DFT results

At the GGA-PBEsol level, SnSi2CGe2 (Imm2) (+2% biaxial strain in the (001) plane) shows a volume of 19 Å³/atom.
According to GGA-PBEsol, half-Heusler TiCoSb (biaxial ε_∥ = -3%, (111) plane) has an energy relative to the unstrained cell of 26.71 meV/atom and a mean in-plane stress, positive in tension of -8.766 GPa.
According to GFN1-xTB (tight binding), rhombohedral In₃GaBN₅ (No. 160) (remark: without LO-TO splitting) has a highest zone-center phonon of 1037 cm-1.
At the GGA-PBEsol level, orthorhombic SbBN₂ (No. 59) (1.5 GPa) shows a density of states within about 0.2 eV of the Fermi level of 0.272 states/eV per atom.
As measured, unstrained InSb (F-43m) has a volume of 33.85 Å³/atom (diffraction). According to GGA-PBEsol, beta-tin-type InSb (No. 119) (biaxial ε_∥ = -0.8%, (001) plane) has a volume of 26 Å³/atom.
According to GGA-PBEsol, Pt6ZnSn (P4/mmm) (+1.2% uniaxial strain along [001]) has a volume of 15 Å³/atom.
According to GGA-PBE, tetragonal Zn₅Se₄Te (No. 119) (biaxial ε_∥ = -1%, (100) plane) has an energy relative to the unstrained cell of 1.770 meV/atom and a mean in-plane stress, positive in tension of -1.059 GPa.
At the r²SCAN level, tetragonal BaSrZr₂O₆ (No. 123) (remark: doubtful: it includes the strain energy of another functional's geometry) shows an energy relative to the I-42m structure of 10.21 meV/atom.
At the PET-OMAD-S (machine-learned potential) level, monoclinic InAuS₃ (No. 15) (biaxial ε_∥ = +1.2%, (100) plane) shows a volume of 22 Å³/atom.
As measured, FeAsO4 (P21/c) has a volume of 12.36 Å³/atom (diffraction). According to GGA-PBEsol, orthorhombic FeAsO₄ (No. 63) has a volume of 12 Å³/atom.
At the LDA (VWN) level, tetragonal Ca₂TeSe (No. 99) (33% unlike-species pairs, P4mm ordering) (remark: doubtful: it includes the strain energy of another functional's geometry) shows an energy relative to the P4/nmm order of 5.122 meV/atom.
According to GGA-PBE, tetragonal TaNi₂ (No. 139) (9 GPa) has a density of states within about 0.2 eV of the Fermi level of 0.439 states/eV per atom, a mean Fermi velocity of 4.193 10⁵ m/s, a Drude plasma energy (mean over directions) of 4.252 eV, a Drude plasma energy (in the basal plane) of 4.405 eV, a Drude plasma energy (along c) of 3.929 eV and a resistivity times mean free path, ρλ (mean over directions) of 12.92 10⁻¹⁶ Ω m².